{"compound": "ordered In0.5Al0.5N", "system": "film with its surfaces parallel to the (010) planes, slab thickness of about 12 Å, indexed in the ordered cell, In atoms nearest the surface replaced with Y", "method": "r²SCAN", "calculated band gap E_g [eV]": 1.17}
{"compound": "PbSnGe2", "space_group": "R3m", "method": "LDA", "calculated band gap E_g [eV]": 0.00}
{"compound": "BN", "space_group": "Fmm2", "system": "sheet, 1 layer", "method": "LDA", "calculated band gap E_g [eV]": 4.57, "experiment": "BN (hexagonal, P63/mmc): band gap = 5.9 eV (monolayer, 298 K, approximate value)"}
{"compound": "CuAl", "space_group": "C2/m", "method": "rVV10", "calculated band gap E_g [eV]": 0.00, "experiment": "CuAl (body-centered orthorhombic): band gap = 0 eV (metallic, no gap)"}
{"compound": "CsCl-type AlNi", "system": "(110) slab, 6.1 Å thin film", "method": "revPBE", "calculated band gap E_g [eV]": 0.00, "experiment": "bulk AlNi (CsCl structure, Pm-3m): band gap = 0 eV (metallic, no gap)"}
{"compound": "SnZrO4", "space_group": "I41/amd", "system": "(001) slab, 6.9 Å thin film", "method": "LAK", "calculated band gap E_g [eV]": 0.00}
{"compound": "ordered Ge0.5SiSn0.5C", "space_group": "Cm", "system": "(010) slab, 5.1 Å thin film", "method": "r²SCAN", "calculated band gap E_g [eV]": 0.00}
{"compound": "InBiSe3", "space_group": "R3m", "system": "2D sheet, 2L", "method": "HSE06@PBE", "calculated band gap E_g [eV]": 1.17, "experiment": "InBiSe3 (alloy, R-3m): band gap = 0.85 eV (film, optical)"}
{"compound": "Cs4HFI2", "space_group": "Cmmm", "method": "GW (G0W0 from PBE)", "calculated band gap E_g [eV]": 4.90}
{"compound": "Pd2PtCo3O6", "space_group": "C2/m", "system": "(100) surface, 6.3 Å film", "method": "LDA", "calculated band gap E_g [eV]": 0.00}
{"compound": "hcp Tc", "space_group": "P63/mmc", "system": "(10-10) surface, 4.7 Å film", "method": "GGA-PBE", "calculated band gap E_g [eV]": 0.00, "experiment": "bulk Tc (hcp, P63/mmc): band gap = 0 eV (a metal, no gap)"}
{"compound": "Al2In4P2As3Sb", "space_group": "P1", "method": "HSE06", "calculated band gap E_g [eV]": 1.06}
{"compound": "ordered Mg0.5Cd0.5S", "space_group": "P3m1", "system": "(11-20) slab, 6.2 Å thin film", "method": "HSE06", "calculated band gap E_g [eV]": 3.55}
{"compound": "Mg4PBr5", "space_group": "P-62m", "system": "(10-10) slab, 13.6 Å thin film", "method": "PBE0@PBE", "calculated band gap E_g [eV]": 3.93}
{"compound": "ordered W0.25Mo0.75Te1.25Se0.75", "space_group": "Pm", "method": "HSE06@PBE", "calculated band gap E_g [eV]": 1.23}
{"compound": "Al2GaCa3Sb", "space_group": "Imm2", "method": "LDA", "calculated band gap E_g [eV]": 0.00}
{"compound": "Al2LuY3O9", "space_group": "P31m", "method": "SCAN", "calculated band gap E_g [eV]": 4.63}
{"compound": "orthorhombic ZnGeN2", "space_group": "Pna21", "method": "HSE06@PBE", "calculated band gap E_g [eV]": 3.00, "experiment": "band gap = 3.4 eV (photoluminescence)"}
{"compound": "Al9Pt2", "space_group": "P21/c", "system": "(001) slab, 8.8 Å thin film", "method": "GGA-PBEsol", "calculated band gap E_g [eV]": 0.00}
{"compound": "Ru2CrLi", "space_group": "Fm-3m", "system": "(110) slab, 6.2 Å thin film", "method": "GGA-PBE", "remark": "doubtful", "calculated band gap E_g [eV]": 0.00}
{"compound": "InN", "system": "(11-20) slab, 5.4 Å thin film", "method": "GGA-PBEsol", "calculated band gap E_g [eV]": 0.36, "experiment": "bulk InN (P63mc): band gap = 0.7 eV (approximate)"}
{"compound": "Zn2STe", "space_group": "P3m1", "system": "(11-20) surface, 8.1 Å film", "method": "GLLB-SC", "calculated band gap E_g [eV]": 3.36, "experiment": "bulk ZnS0.5Te0.5 (alloy): band gap = 2.36 eV"}
{"compound": "ZnSe", "space_group": "Fm-3m", "method": "LDA", "calculated band gap E_g [eV]": 0.00, "experiment": "ZnSe (phase not stated): band gap = 2.8 eV (77 K)"}
{"compound": "NiCoGe2", "space_group": "Pmc21", "system": "(010) slab, 17.8 Å thin film", "method": "GGA-PBE", "calculated band gap E_g [eV]": 0.00}
{"compound": "CdZn3Mg2SSe5", "space_group": "P3m1", "method": "GGA-PBE", "calculated band gap E_g [eV]": 1.11}
{"compound": "chalcopyrite AlAgS2", "space_group": "I-42d", "method": "LDA", "calculated band gap E_g [eV]": 1.79, "experiment": "band gap = 3.13 eV (single crystal, room-temperature gap)"}
{"compound": "SnCdLa2O6", "space_group": "P21/c", "method": "PBE0@PBE", "calculated band gap E_g [eV]": 3.46}
{"compound": "Mo2WS6", "space_group": "Cm", "system": "2D sheet, 1-layer-thick film", "method": "HSE06@PBE", "calculated band gap E_g [eV]": 2.41}
{"compound": "CoLaSi", "system": "film with its surfaces parallel to the (100) planes, slab thickness of about 8 Å, indexed in the ordered cell, Si atoms nearest the surface replaced with Ga", "method": "HSE06", "calculated band gap E_g [eV]": 0.00}
{"compound": "ordered Na0.5Li0.5O2", "space_group": "P2/m", "system": "(110) slab, 5.1 Å thin film", "method": "GGA-PBEsol", "calculated band gap E_g [eV]": 0.00}
{"compound": "CdI2-type PtSe2", "system": "2D sheet, 4L", "method": "GGA-PBE", "calculated band gap E_g [eV]": 0.00, "experiment": "PtSe2 (1T, P-3m1): optical gap = 0.83 eV (few layers, 2 layers, 4.5 K, spectroscopic ellipsometry)"}
{"compound": "GaTe", "space_group": "R3m", "system": "2D sheet, 1-layer-thick film", "method": "LDA", "calculated band gap E_g [eV]": 1.55, "experiment": "GaTe (C2/m): band gap = 1.67 eV (nanostructure, 4 layers, room-temperature photoluminescence peak)"}